crystal	symmetry	system	method	remark	result	experiment
XeC₂O₄F₂	C2/m, monoclinic	at 0.5 GPa	HSE06+D3(BJ)	-	calculated band gap 5.44 eV	-
titanium cobalt nickel silicide (Ti₃Co₂NiSi₃)	Cm, monoclinic	-	optPBE-vdW	-	calculated band gap 0.00 eV	-
Zr4Co5Ag3Sn4	P-43m	-	PET-OMat-S (machine-learned potential)	-	volume 17.1 Å³ per atom	-
shcherbinaite (vanadium pentoxide)	-	+2.25% shear strain between [010] and [001]	DFT-r2SCAN	-	mean distance to the nearest neighbour 1.697 Å; shortest distance from V to its first shell of neighbours 1.590 Å; longest distance from V to its first shell of neighbours 2.036 Å	-
molybdenum zinc carbide (Mo₂ZnC)	R3̄m, rhombohedral	-	DFT-HSE06	-	volume 13.2 Å³ per atom	-
6R-tantalum disulfide	-	-0.8% uniaxial strain along [1-100]	r2SCAN+D3(BJ)	-	lattice constant a 3.323 Å; lattice constant c 35.75 Å; density 7.104 g/cm³; mean distance to the nearest neighbour 2.458 Å; shortest distance from Ta to its first shell of neighbours 2.454 Å; longest distance from Ta to its first shell of neighbours 2.472 Å	unstrained TaS2 (2s, P63/mmc): density 6.93 g/cm³ (x-ray); unstrained TaS2 (hR6, R3m): a = 3.335, c = 35.85 Å (hexagonal cell)
tungsten molybdenum chromium carbide (W₂Mo₂CrC₅)	Amm2, orthorhombic	-1.5% biaxial strain in the (001) plane	DFT-PBEsol	-	volume 9.6 Å³ per atom	-
ZrNb₂SiC₄	P3m1, trigonal	-	DFT-PBEsol	-	volume 13.5 Å³ per atom	-
zinc lanthanum bismuth oxide (Zn₂LaBiO₆)	R3̄, rhombohedral	-	DFT-PBEsol	doubtful	hole mass (harmonic mean over directions) 1.466 m_e	-
indium tin iodide (In₂SnI₆)	R3, rhombohedral	-	SevenNet-0+D3(BJ) (machine-learned potential)	without LO-TO splitting	highest zone-center phonon frequency 172 cm⁻¹	-
WMo2TiSe8	P3m1	+1.2% uniaxial strain along [11-20]	BEEF-vdW	-	volume 22.9 Å³ per atom	-
C52H62Si2	P-1	-	r2SCAN+D3(BJ)	-	volume 9.1 Å³ per atom	volume 9.86 Å³/atom (296 K, diffraction)
Cu-Rh-Al compound CuRh₅Al₉	R3, rhombohedral	-	DFT-r2SCAN	-	lattice constant a 7.191 Å; lattice constant c 15.29 Å; density 5.972 g/cm³; mean distance to the nearest neighbour 2.496 Å; shortest distance from Cu to its first shell of neighbours 2.534 Å; longest distance from Cu to its first shell of neighbours 2.797 Å	-
xenon	R3̄m, rhombohedral	at 4 GPa	PET-OMat-S+D3(BJ) (machine-learned potential)	-	volume 40.5 Å³ per atom	-
Fe6GaGe2	P-62m	-	DFT-HSE06	-	density of states within about 0.2 eV of the Fermi level 0.224 states/eV per atom; spin polarisation near the Fermi level 14.24 %; largest spin moment on one atom 3.078 μB	-
L10 CoPt	-	-	DFT-PBEsol	-	lowest optical phonon at the zone centre (negative if imaginary) 162.3 cm⁻¹	-
SrCuSF	P4/nmm, tetragonal	-	MGGAC	-	mean electron effective mass 0.40 electron masses	-
Zr-Au-Al compound ZrAuAl	Imma, orthorhombic	on the lattice of ZrCuAl	DFT-PBEsol	-	density of states within about 0.2 eV of the Fermi level 0.881 states/eV per atom	-
Ta-Au compound Ta₃Au₅	P4/mmm, tetragonal	-	DFT-PBEsol	-	reflectance at 589 nm 53.22 %; refractive index at 589 nm 3.677; extinction coefficient at 589 nm 3.092; refractive index at 193 nm 1.746; extinction coefficient at 193 nm 2.154	-
La-Pt-Pd-Ga compound LaPtPd₂Ga₂	Cmmm, orthorhombic	-3.6% biaxial strain in the (010) plane	DFT-HSE06	-	density of states within about 0.2 eV of the Fermi level 0.379 states/eV per atom	-
Ag-Cu compound AgCu	P4/mmm, tetragonal	-	DFT-r2SCAN	-	elastic constant C13 112.7 GPa; elastic constant C33 140.8 GPa; elastic constant C44 60.09 GPa; Poisson's ratio (Hill average) 0.362; longitudinal speed of sound in a polycrystal 4.245 km/s; transverse speed of sound in a polycrystal 1.974 km/s	-
thallium palladium fluoride (TlPdF₃)	Pm3̄m, cubic	-	DFT-PBEsol	-	Poisson's ratio (Hill average) 0.396; longitudinal speed of sound in a polycrystal 3.711 km/s; transverse speed of sound in a polycrystal 1.542 km/s; elastic Debye temperature 208.8 K	-
CSe2	Pbcn	-	GW (G₀W₀@HSE06)	-	calculated smallest direct gap 4.853 eV	-
Sr₂Ag₂Bi₂Se₃S₃	Pm, monoclinic	-	DFT-PBEsol	-	mean electron effective mass 0.28 electron masses	-